Computed values

Q: What does PBE0 give for CaB6 (calcium boride) (Pm-3m)?
A: The calculated lowest direct bandgap is 1.05 eV.
Experiment gives it a band gap of 1.15 eV (cubic hexaboride, single crystal, ARPES combined with RIXS and x-ray absorption).